crystal	space group	system	method	remark	result	measured
Ge1 Mn5	P-1	-	r²SCAN	-	density 6.72 g cm⁻³; ΔE vs. competing phases 60 meV per atom; cohesive energy E_c 3.39 eV per atom; electronic density of states at the Fermi level N(E_F) 0.65 per eV per atom	-
α-lithium boron nitride	-	-	HSE	-	computed band gap 4.7 eV	-
Ge2 Te3	R-3m	-	vdW-DF-cx	-	density 6.60 g cm⁻³; ΔE vs. competing phases 37 meV per atom; electronic density of states at the Fermi level N(E_F) 0.55 per eV per atom	-
β-beryllium hydroxide	-	-	r2SCAN+rVV10	-	shear elastic modulus 42 GPa; Young's modulus 102 GPa	-
SrAg9Al2	I41/amd	(110) surface	r²SCAN	-	work function Φ 3.7 eV	-
Li2 Mo3 S4	P1	(100) surface	r2SCAN+rVV10	may be polar	surface energy per unit area 0.8 J/m²	-
Na3AlAs2	Ibam	-	the RPA on formation and cohesion (on r2SCAN's orbitals)	from grey As	ΔE_f^RPA -0.67 eV per atom	-
B2 ScCd	-	-	the RPA on the volume (on r2SCAN's orbitals)	-	volume in the random-phase approximation 21.47 Å3/atom	-
Ag2 Ge1 Hg1 Se3 Te1	P1	(010) surface	r²SCAN	-	surface energy per unit area 0.2 J/m²	-
C1 Ni2 Ta4	Fd-3m	-	r²SCAN	-	density 14.47 g cm⁻³; ΔE vs. competing phases -4 meV per atom; cohesive energy E_c 7.43 eV per atom; electronic density of states at the Fermi level N(E_F) 0.88 per eV per atom	-
ZrCuSiAs-type LaMnAsO	P4/nmm	-	r²SCAN	-	bulk modulus B 73 GPa	-
Hf1 Nb1 Sn1	I4/mmm	-	r²SCAN	-	shear elastic modulus 39 GPa; Young's modulus 108 GPa	-
monoclinic strontium aluminate	-	-	HSE	-	computed band gap 6.0 eV	band gap 6.5 eV
Ba4Bi2O	I4mm	-	the RPA on the volume (on r2SCAN's orbitals)	-	volume in the random-phase approximation 36.72 Å3/atom	-
La2Ni	Pnma	-	r²SCAN	-	density 6.90 g cm⁻³; ΔE vs. competing phases -1 meV per atom; cohesive energy E_c 4.38 eV per atom; electronic density of states at the Fermi level N(E_F) 0.94 per eV per atom	-
AgZn2GaS4	Pmn21	-	r²SCAN	-	cell volume per atom 21 Å3/atom	-
B1 Co1 W1	Pnma	(013) surface, spin-unpolarized	r²SCAN	-	surface energy per unit area 3.7 J/m²	-
zinc perrhenate	P-3m1	-	rev-vdW-DF2	-	cell volume per atom 16 Å3/atom	-
Li4 Ni3 O16 Sb2 Ti3	C2/m	-	r2SCAN+U	-	density 4.62 g cm⁻³; ΔE vs. competing phases 52 meV per atom	-
AgCd2AlTe4	I-42m	-	derived from G0W0@HSE06	-	band gap increase from HSE06 to G0W0 0.36 eV	-
barium nickel tantalate	P-3m1	-	HSE	-	computed minimum direct energy gap 5.14 eV; density 7.99 g cm⁻³; ΔE vs. competing phases -46 meV per atom	density 8.017 g/cm³ (1:2 ordered hexagonal perovskite, theoretical density from lattice parameters)
CuAu-I ordered InGaAs2	P-4m2	(110) surface	r2SCAN+rVV10	-	surface energy per unit area 0.9 J/m²	-
Bi1 In2 P1	I-42d	(110) surface	r²SCAN	-	surface energy per unit area 0.5 J/m²	-
Ga4 Ge1 Sb2 Te1	I-42m	-	r2SCAN+rVV10	-	E_f -0.2 eV per atom	-
Cu1 O8 W2 Zn1	P1	-	r2SCAN+U	-	E_f -1.9 eV per atom	-
KYC8O8	P4/mcc	-	HSE	-	computed minimum direct energy gap 3.81 eV	-
B2 Li2 Se5	C2/c	-	the RPA on the volume (on r2SCAN's orbitals)	-	volume in the random-phase approximation 18.28 Å3/atom	volume 18.25 Å³/atom (diffraction)
hafnium nitride	P63/mmc	-	r²SCAN	-	cell volume per atom 12 Å3/atom	HfN (Fm-3m): volume 11.53 Å³/atom (diffraction)
Li2Mg3Si2	R-3m	-	r²SCAN	-	bulk modulus B 51 GPa	-
tetragonal ruthenium sesquisilicide	P-4c2	-	HSE	-	E_f -0.8 eV per atom	-
double perovskite Ca2ScSbO6	-	-	HSE	-	computed band gap 5.8 eV	-
Ca2VO3	P-3m1	-	r2SCAN+U	-	E_f -2.9 eV per atom	-